[r2SCAN] Na3Hg6Sn4F23 [Cm, #8]: ΔE_f = -2.32 eV atom⁻¹
[PBE] Li3CoAl2 [P-3m1, #164]: ΔE_f = -0.21 eV atom⁻¹
[r²SCAN+D4] Mo2AsPTe2 [P6_3mc, #186], no spin: ΔE_f = -0.36 eV atom⁻¹
[r²SCAN+rVV10] rubidium indium selenide [P4_12_12, #92]: ΔE_f = -1.05 eV atom⁻¹
[r2SCAN] YCd2In [Fm-3m]: ΔE_f = -0.27 eV atom⁻¹
[vdW-DF3-opt2] indium(II) telluride [P6_3/mmc, #194]: ΔE_f = -0.28 eV atom⁻¹; vs observed: InTe (I4/mcm): formation enthalpy -17.2 kcal/mol (298 K)
[r²SCAN+rVV10] ordered Tl2W0.5Mo0.5O4 [P1, #1]: ΔE_f = -1.72 eV atom⁻¹
[r²SCAN+D4] Hg2ICl [I4mm]: ΔE_f = -0.51 eV atom⁻¹
[PBEsol] LiCaAg [Pnma]: ΔE_f = -0.22 eV atom⁻¹
[r²SCAN+rVV10] Tl2BiBr5 [Pnma]: ΔE_f = -0.93 eV atom⁻¹
[PBEsol] Th2Bi2AsSe [P4mm]: ΔE_f = -1.04 eV atom⁻¹
[r2SCAN] Ni2CdIn2 [P-3m1, #164]: ΔE_f = -0.13 eV atom⁻¹
[r2SCAN] Ac2BiI [R-3m, #166]: ΔE_f = -1.18 eV atom⁻¹
[LDA] SrCo2P2 [I4/mmm]: ΔE_f = -0.97 eV atom⁻¹
[r2SCAN] LaZnAl3 [I4mm, #107]: ΔE_f = -0.47 eV atom⁻¹
[r2SCAN] SrLa2H4O2 [I4/mmm, #139]: ΔE_f = -1.81 eV atom⁻¹
[r²SCAN+rVV10] LiGeBr3 [R-3, #148]: ΔE_f = -1.00 eV atom⁻¹
[r2SCAN] L12 VPt3: ΔE_f = -0.52 eV atom⁻¹; vs observed: VPt3 (I4/mmm): formation enthalpy -110 kJ/mol, or -0.284 eV/atom (direct synthesis calorimetry at 1473 K)
[r²SCAN+U] Li2CoTeO6 [R-3, #148]: ΔE_f = -1.40 eV atom⁻¹
[r2SCAN] Dy2CuP2 [P63/mmc]: ΔE_f = -1.46 eV atom⁻¹
[HSE06] NaInO2 [R-3m]: ΔE_f = -1.68 eV atom⁻¹
[r²SCAN+D4] TaIBr2F6 [C2, #5]: ΔE_f = -2.29 eV atom⁻¹
[PBE] ReAl6 [Cmcm, #63]: ΔE_f = -0.19 eV atom⁻¹
[LDA] PbI2 [P-3m1]: ΔE_f = -0.59 eV atom⁻¹; vs observed: formation enthalpy -175.5 kJ/mol (trigonal, 298 K)